Computed values

At the HSE06@PBE level, Mg₆SnZnSe₈ [C2/m, #12] ((001) plane strained biaxially by -1%) shows a computed smallest direct gap of 2.179 eV. According to DFT-LDA, CaMgNH [I41md] has a computed smallest direct gap of 1.534 eV. At the PBE0 level, wurtzite BP [P63mc] shows a computed smallest direct gap of 4.383 eV. Measurements on BP (F-43m) find a smallest direct gap of 4.25 eV (film, photo- and electroreflectance). According to DFT (PBEsol), β-tridymite SiO2 [P63/mmc] has a computed smallest direct gap of 5.430 eV. In the lab, SiO2 (P42/mnm) shows an optical gap of 8.75 eV (single crystal, 290 K, optical absorption threshold). According to r2SCANh, K2NiF4-type Sr₂SnO₄ [I4/mmm, #139] has a computed smallest direct gap of 4.787 eV. When Sr2SnO4 (Cmce) is measured, the optical gap is 4.6 eV (roughly, at an unstated temperature, by optical absorption). According to HSE06@PBE, W₃MoO₁₂ [Amm2, #38] ([100] axis strained by -3%, remaining dimensions unchanged) has a computed smallest direct gap of 2.007 eV. According to HSE06@PBE, demicheleite-(I) (BiSI) (-1.5% [100] uniaxial strain) has a computed smallest direct gap of 2.509 eV. Measurements on unstrained BiSI (Pnma) find a smallest direct gap of 1.63 eV (room-temperature photoluminescence peak). According to r2SCAN meta-GGA, InGaPAs [P3m1, #156] ((0001) plane strained biaxially by +2.4%) has a computed smallest direct gap of 0.161 eV. According to r2SCAN meta-GGA, RbPbI2Br [Pmmm] (at 3 GPa) has a computed smallest direct gap of 2.518 eV. According to HSE06@PBE, Cd₃ZnS₄ [P4̄3m, #215] has a computed smallest direct gap of 2.279 eV. According to HSE06@PBE, rutile GeO₂ ([100] axis strained by +1.6%, remaining dimensions unchanged) has a computed smallest direct gap of 3.247 eV. When unstrained GeO2 (rutile, P42/mnm) is measured, the band gap is 4.68 eV (10 K, optical absorption). According to DFT (PBEsol), In2Ga3Al3N8 [Pm] (-3% biaxial strain in the (001) plane) has a computed smallest direct gap of 0.872 eV. According to PBE0@PBE, SnSi₂O₆ [C222, #21] (at 5 GPa) has a computed smallest direct gap of 5.898 eV. According to r2SCAN meta-GGA, LaScAl2O6 [Imm2] (+4.5% biaxial strain in the (010) plane) has a computed smallest direct gap of 4.051 eV. At the WC level, double perovskite LiBa₂ReO₆ [Fm3̄m, #225] shows a computed smallest direct gap of 2.038 eV. According to DFT-LDA, Li2SnMoO6 [R-3] has a computed smallest direct gap of 2.767 eV.